Computed values

| compound | space group | case | functional | remark | result | expt. |
|---|---|---|---|---|---|---|
| ordered AlSe0.5S0.5 | P63mc | sheet, 2 layers thick | DFT (LDA) | doubtful | ionization energy 5.76 eV | - |
| Ge2SSe | Pmc21 | - | rVV10 | doubtful | mean electron effective mass 0.32 m_e | - |
| Ni2PtCoSi4(001) | P21/m | d_slab = 7.7 Å | DFT (PBEsol) | - | mean distance to the nearest neighbour 2.306 Å; distance between the film's outermost nuclei 6.647 Å; shortest distance between two atoms 2.260 Å | - |
| InGaZnO4 | R3m | (11-20) surface, 8.3 Å film | vdW-DF | - | calculated smallest direct gap 1.692 eV | bulk InGaZnO4 (R-3m): band gap 3.27 eV (powder, optical gap) |
| SnSi2(100) | I-4m2 | H-terminated 6.1 Å slab | DFT (r2SCAN) | - | ionization energy 4.73 eV | - |
| AuCd3 | Pm-3m | Pt substituting for Au, 1 in 8 | DFT (PBEsol) | - | density of states within about 0.4 eV of the Fermi level 0.246 states/eV per atom | - |
| GaInS3(10-10) | R32 | d_slab = 7.4 Å | DFT (PBE) | - | ionization energy 6.27 eV | - |
| Zn2Cd2TeSe3 | R3m | - | Stillinger-Weber (force field) | - | bulk modulus 60 GPa | - |
| PtZrSi2 | Pmc21 | - | DFT (PBEsol) | - | lattice constant a 3.046 Å; lattice constant b 6.922 Å; lattice constant c 6.145 Å; density 8.780 g/cm³; mean distance to the nearest neighbour 2.549 Å; shortest distance between two atoms 2.458 Å | - |
| ordered In0.75Al0.25N | P3m1 | point defect v_In^× (site 1 of 3), 32-atom supercell | DFT (PBE) | doubtful | largest spin moment on one atom 0.246 μB | - |
| C | Fd-3m | - | PET-OMat-S (machine-learned potential) | - | volume 5.7 Å³/atom | volume 5.67 Å³/atom (293 K, diffraction) |
| Ga3Te2Se | - | sheet | PET-MAD-S 1.6 (machine-learned potential) | - | formation energy -0.51 eV/atom | - |
| V3GeN | Cmcm | - | PET-OMAD-S (machine-learned potential) | - | formation energy -0.86 eV/atom | - |
| Fe8SnGeSi6 | R3 | - | PBE+rVV10L | doubtful: it includes the strain energy of another functional's geometry | energy of mixing from Fe4GeSi3 and Fe4SnSi3 in the R3 structure 3.601 meV/atom | - |
| ordered In0.8Ga0.2Sb | Cm | - | DFT (PBE) | doubtful | elastic Debye temperature 188.2 K | - |
| Al2GaP3 | Imm2 | - | GFN1-xTB (tight binding) | - | volume 21.8 Å³/atom | - |
| HfZrTi2O8 | Pmm2 | P substituting for O (site 4 of 8), 1 in 16 | DFT (r2SCAN) | - | calculated widest gap near the Fermi level 1.191 eV; calculated gap between filled and empty levels 1.191 eV | - |
| rutile VO2(100) | P42/mnm | d_slab = 6.8 Å | DFT (PBEsol) | - | work function 5.73 eV | VO2 (P21/c): work function 4.81 eV |
| wurtzite CdS | P63mc | (10-10) surface, 7.1 Å film | CHGNet 0.3.0+D3(BJ) (machine-learned potential) | - | surface energy 0.40 J/m2 | - |
| NiP(010) | Pbca | d_slab = 10.3 Å | DFT (PBE) | - | density of states within about 0.4 eV of the Fermi level 0.461 states/eV per atom | - |
| AlScCTe(11-20) | R3m | d_slab = 15.2 Å | HSE03 | - | electron affinity 3.85 eV | - |
| Al3Ru2(001) | I4/mmm | d_slab = 7.2 Å | DFT (LDA) | doubtful: it includes the strain energy of another functional's geometry | surface energy 1.57 J/m2 | - |
| L12 Au3Cu | - | - | PBE+D3 | doubtful: it includes the strain energy of another functional's geometry | formation energy -0.11 eV/atom | Au3Cu (phase not stated): formation enthalpy -16.1 kJ/mol (298 K) |
| MoSeTe | P-6m2 | As substituting for Se, 1 in 8 | r2SCAN+rVV10 | - | calculated widest gap near the Fermi level 0.326 eV; calculated gap between filled and empty levels 0.000 eV | - |